First-principles data

formula & symmetry & system & method & remark & volume [Å³/atom] & measured \\
\hline
MoSiC$_{2}$ & R3m & - & PET-OMAD-S (machine-learned potential) & - & 11.4 & - \\
V$_{2}$RbCsN$_{4}$ & F-43m & +2% uniaxial strain along [110] & hybrid DFT (HSE06) & - & 17.6 & - \\
HfGe & P6$_{3}$/mmc & started as NiAs type & MS2 & - & 20.2 & - \\
V2In & I4/mmm & - & DFT (PBEsol) & - & 15.5 & - \\
Ba2CuZn & R3m & at 1.5 GPa & DFT (r2SCAN) & - & 34.8 & - \\
MgZr$_{2}$ScN & P4/mmm & - & hybrid DFT (HSE06) & - & 18.1 & - \\
Ni$_{2}$LaP$_{2}$ & I4/mmm & at 2.5 GPa & DFT (r2SCAN) & - & 15.1 & Ni2LaP2 (I4/mmm) at ambient pressure: volume 15.47 Å³/atom (diffraction) \\
Sn$_{2}$HfS$_{6}$ & R-3 & - & r2SCAN+D3(BJ) & - & 23.1 & - \\
Hg$_{3}$Cd$_{5}$Se$_{4}$Te$_{4}$ & R3m & - & MACE-MPA-0 (machine-learned potential) & - & 33.8 & - \\
Al$_{2}$InSbAs$_{2}$ & Cm & - & DFT (r2SCAN) & - & 26.7 & - \\
Al$_{2}$Rh$_{3}$Ba & P6/mmm & - & r2SCAN+SOC & - & 18.3 & - \\
MgGeBi2 & I-42d & - & PET-OMat-S (machine-learned potential) & - & 35.9 & - \\
CuAg & I4$_{1}$/amd & - & DFT (r2SCAN) & - & 14.4 & - \\
BaCu2TiO3Se & P1 & - & r2SCAN+D3(BJ)-ATM & - & 16.9 & - \\
AuNO$_{2}$F$_{6}$ & P2/m & at 0.5 GPa & HSE06+D3(BJ) & - & 13.3 & - \\
MnCd$_{2}$Te$_{3}$ & P6$_{3}$mc & - & SOGGA & not the ground state & 32.6 & - \\
CaF2 & Fm-3m & started as Immm & DFT (LDA) & - & 12.5 & volume 13.59 Å³/atom (diffraction) \\
HfZnMgO$_{4}$ & Cm & - & DFT (PBEsol) & - & 12.8 & - \\
AgCd$_{3}$Ba$_{2}$ & R-3m & - & SevenNet-l3i5 (machine-learned potential) & - & 30.5 & - \\
1T-hafnium diselenide & - & -2.4% uniaxial strain along [11-20] & PET-OMAD-S+D3(BJ) (machine-learned potential) & - & 22.2 & - \\
Zn$_{3}$CdSe$_{4}$ & R3m & +2.4% biaxial strain in the (11-20) plane & r2SCAN+D3(BJ) & - & 24.5 & - \\
YScO$_{3}$ & R-3 & - & DFT (LDA) & - & 12.4 & - \\
RbBrF2 & P63/mmc & -1% biaxial strain in the (0001) plane & revTPSS & - & 27.9 & - \\
Ag$_{3}$Rb$_{3}$Sb$_{2}$ & R-3m & - & rev-vdW-DF2 & - & 33.9 & - \\